Benchmark for KNa2 (P63/mmc)

### Formation energy
| source | value | notes |
|---|---|---|
| r2SCAN | -0.003 eV/atom | calculated |
| expt. | -1.82 kJ/mol, or -0.00629 eV/atom | formation enthalpy, C14 (MgZn2 type) |
| expt. | -3.01 kJ/mol, or -0.0104 eV/atom | formation enthalpy, C14 |
| expt. | -3.13 kJ/mol, or -0.0108 eV/atom | formation enthalpy, C14 |

### Lattice constant a
| source | value | notes |
|---|---|---|
| r2SCAN | 7.456 Å | calculated |
| PBEsol | 7.33 Å | calculated |
| expt. | 7.48 Å | MgZn2 type (C14) |

### Volume
| source | value | notes |
|---|---|---|
| PET-OMAD-S (machine-learned potential) | 46.68 Å³/atom | calculated |
| r2SCAN | 49.37 Å³/atom | calculated |
| rev-vdW-DF2 | 47.82 Å³/atom | calculated |
| PBEsol | 46.69 Å³/atom | calculated |
| LDA | 41.9 Å³/atom | calculated |
| expt. | 49.76 Å³/atom | diffraction |

### Lattice constant c
| source | value | notes |
|---|---|---|
| r2SCAN | 12.3 Å | calculated |
| PBEsol | 12.04 Å | calculated |
| expt. | 12.27 Å | MgZn2 type (C14) |
| expt. | 12.3 Å | MgZn2 type (C14) |
| expt. | 12.31 Å | C14 Laves (MgZn2 type) |